First-principles data

Gd₄GaSbS₉ (Aea2)
functional: HSE06, corrected for spin-orbit coupling
computed electronic band gap: 3.09 eV
measured: band gap 2.41 eV (orthorhombic)

α-KYbW₂O₈
functional: RPBE
remark: without LO-TO splitting
highest Γ-point phonon frequency: 891 cm⁻¹

magnesium bromide MgBr₂ (P-3m1)
functional: DFT (PBEsol)
volume: 27.8 Å^3/atom

NiPS3 (C2/m), on the r2SCAN+rVV10 structure
functional: r2SCAN0
computed lowest direct bandgap: 4.34 eV
measured: band gap 1.6 eV

phenacite-type Li₂WO₄
functional: r2SCAN meta-GGA
computed electronic band gap: 5.61 eV
measured: optical gap 4.1 eV (direct allowed Tauc fit, UV-Vis Kubelka-Munk Tauc plot)

TbPO₄ (I4₁/amd)
functional: vdW-DF-cx
incompressibility: 150 GPa

Sr2SnSe5 (P21212)
functional: rev-vdW-DF2
volume: 27.0 Å^3/atom
measured: volume 26.99 Å³/atom (293 K, diffraction)

wurtzite BeO (P6₃mc), r²SCAN-relaxed geometry
functional: an optimally tuned hybrid
computed lowest direct bandgap: 11.45 eV
measured: band gap 10.6 eV (wurtzite)

TiFe intermetallic (Pm-3m)
functional: revTPSS
elastic tensor component C33: 427 GPa
elastic tensor component C44: 93.4 GPa
elastic tensor component C66: 93.4 GPa
measured: C44 74.9 GPa (B2 (CsCl type), ultrasonic resonance and velocity)

Cu2O(SO4) (C2/m)
functional: DFT (PBEsol)
volume: 11.9 Å^3/atom
measured: volume 11.94 Å³/atom (diffraction)

NaLuS2 (R-3m)
functional: DFT (PBEsol)
volume: 21.1 Å^3/atom
measured: volume 21.69 Å³/atom (300 K, diffraction)

danburite (CaSi₂B₂O₈)
functional: PBE+D3
cell length a: 8.047 Å
lattice constant b: 7.761 Å
lattice parameter c: 8.799 Å
measured: a = 8.047 Å (powder, 298 K, Guinier-Hagg XRD with Si standard, on the paper's own axes)